Calculated properties

Compound  Space group  System  Method  V/N [Å^3/atom]  expt.
Zr<sub>2</sub>CdZnAl<sub>4</sub>  P4/mmm  -  DFT-r2SCAN  17.5  -
Sb<sub>2</sub>O<sub>2</sub>(SO<sub>4</sub>)  C2/c  -  r2SCAN+D4  15.2  -
Ti<sub>2</sub>O<sub>3</sub>S  C2/m  -  DFT-r2SCAN  14.5  -
Y2SbO2  P-3m1  -  r2SCAN+rVV10  18.8  -
zinc-blende cadmium sulphide  F-43m  -  HSE06+D3  24.5  volume = 24.81 Å³/atom (diffraction)
AgAsS2  Cc  -  r2SCAN+rVV10  20.8  AgAsS2 (R-3): volume = 21.44 Å³/atom (diffraction)
Ag<sub>2</sub>CdSiO<sub>4</sub>  Pna2<sub>1</sub>  -  r2SCAN+rVV10  13.7  -
AgAl<sub>2</sub>SbTe<sub>2</sub>  I-4m2  -  r2SCAN+rVV10  30.0  -
TaTc<sub>2</sub>As  Fm-3m  -  DFT-r2SCAN  14.9  -
SrIn<sub>2</sub>As<sub>2</sub>  P6<sub>3</sub>/mmc  -  DFT-r2SCAN  28.5  -
Li<sub>7</sub>NBr<sub>4</sub>  Imm2  -  r2SCAN+rVV10  18.5  -
ScZrP  Pnma  -  DFT-PBEsol  17.6  -
KMg<sub>2</sub>BiTe  I4mm  -  r2SCAN+rVV10  32.8  -
brannerite cadmium metavanadate  -  -  r2SCAN+rVV10  11.7  volume = 12.01 Å³/atom (diffraction)
Zr<sub>6</sub>CoSb<sub>2</sub>  P-62m  -  DFT-r2SCAN  21.2  -
Ca<sub>2</sub>Au<sub>3</sub>  I4/mmm  -  DFT-r2SCAN  22.3  -
KNbO2F2  Cmc21  -  r2SCAN+rVV10  15.4  -
CaPt<sub>5</sub>Si<sub>3</sub>  C2  spin-unpolarized  DFT-r2SCAN  18.0  -
LuBi<sub>2</sub>O<sub>4</sub>I  P4/mmm  -  r2SCAN+rVV10  17.9  volume = 17.89 Å³/atom (diffraction)
LiBCl<sub>4</sub>  I-4  -  r2SCAN+rVV10  22.1  -
BaPt  Pnma  -  DFT-r2SCAN  29.5  BaPt (P63/mmc): volume = 30.01 Å³/atom (293 K, diffraction)
SrLa<sub>2</sub>H<sub>4</sub>O<sub>2</sub>  I4/mmm  -  DFT-r2SCAN  16.3  -
RbAuI<sub>2</sub>  C2/m  -  r2SCAN+rVV10  39.5  -
SrPtN  P4/mmm  -  DFT-PBE  19.4  -